{"compound": "Bi2Te3", "space_group": "R-3m", "measured": "Bi2Te3 (trigonal, R-3m): formation enthalpy -79 kJ/mol", "method": "vdW-DF-cx", "enthalpy of formation [eV per atom]": -0.20}
{"compound": "Ir4BeSi2", "space_group": "Pnma", "method": "DFT (r2SCAN)", "enthalpy of formation [eV per atom]": -0.63}
{"compound": "L12 ScGa3", "method": "DFT (r2SCAN)", "enthalpy of formation [eV per atom]": -0.51}
{"compound": "MgZr3Ni8", "space_group": "R3m", "method": "DFT (r2SCAN)", "enthalpy of formation [eV per atom]": -0.40}
{"compound": "MgNiO2", "space_group": "P4/mmm", "method": "r²SCANh", "enthalpy of formation [eV per atom]": -2.26}
{"compound": "W2IrN", "space_group": "P-6m2", "method": "DFT (r2SCAN)", "enthalpy of formation [eV per atom]": -0.35}
{"compound": "CoTi3I2", "space_group": "P6_3mc", "method": "DFT (r2SCAN)", "enthalpy of formation [eV per atom]": -0.33}
{"compound": "ZrIrIn", "space_group": "P-62m", "method": "DFT (r2SCAN)", "enthalpy of formation [eV per atom]": -0.73}
{"compound": "GeS2", "space_group": "Pmc2_1", "measured": "GeS2 (P21/c): formation enthalpy -125 kJ/mol (at 298 K, by fluorine bomb calorimetry)", "method": "r²SCAN+rVV10", "enthalpy of formation [eV per atom]": -0.37}
{"compound": "PdAs3", "space_group": "Im-3", "method": "DFT (r2SCAN)", "enthalpy of formation [eV per atom]": -0.21}
{"compound": "NbO2", "space_group": "I41/amd", "measured": "NbO2 (I41/a): formation enthalpy -796.2 kJ/mol (298 K)", "method": "DFT (r2SCAN)", "enthalpy of formation [eV per atom]": -2.72}
{"compound": "SrRu2Rh2B4", "space_group": "P-4", "method": "r²SCANh", "enthalpy of formation [eV per atom]": -0.53}
{"compound": "Pb2PoTe", "space_group": "R-3m", "method": "r²SCAN+rVV10", "enthalpy of formation [eV per atom]": -0.41}
{"compound": "Al5Nb3O12", "space_group": "P6_3/mmc", "method": "r²SCAN+rVV10", "enthalpy of formation [eV per atom]": -3.07}
{"compound": "SrB2O4", "space_group": "Pbcn", "method": "DFT (r2SCAN)", "enthalpy of formation [eV per atom]": -2.92}
{"compound": "RbTiO(NO3)3", "space_group": "P2_1", "method": "r²SCAN+rVV10", "enthalpy of formation [eV per atom]": -1.16}
{"compound": "CsYZnSe3", "space_group": "Cmcm", "method": "r²SCAN+rVV10", "enthalpy of formation [eV per atom]": -1.66}
{"compound": "GaGeAs", "space_group": "P3m1", "method": "r²SCAN+rVV10", "enthalpy of formation [eV per atom]": -0.28}
{"compound": "Sc4TiTaMo4C10", "space_group": "R-3m", "method": "DFT (r2SCAN)", "enthalpy of formation [eV per atom]": -0.56}
{"compound": "Y4Mg3In14Sn3N24", "space_group": "Cm", "method": "DFT (r2SCAN)", "enthalpy of formation [eV per atom]": -0.46}
{"compound": "Ca6Ta7N14", "space_group": "R-3", "method": "DFT (r2SCAN)", "enthalpy of formation [eV per atom]": -1.42}
{"compound": "Zn2GeAs5", "space_group": "I-42m", "method": "DFT (r2SCAN)", "enthalpy of formation [eV per atom]": -0.09}
{"compound": "ScHfCo4", "space_group": "F-43m", "method": "DFT (r2SCAN)", "enthalpy of formation [eV per atom]": -0.27}
{"compound": "LiLaSn", "space_group": "F-43m", "method": "DFT (r2SCAN)", "enthalpy of formation [eV per atom]": -0.63}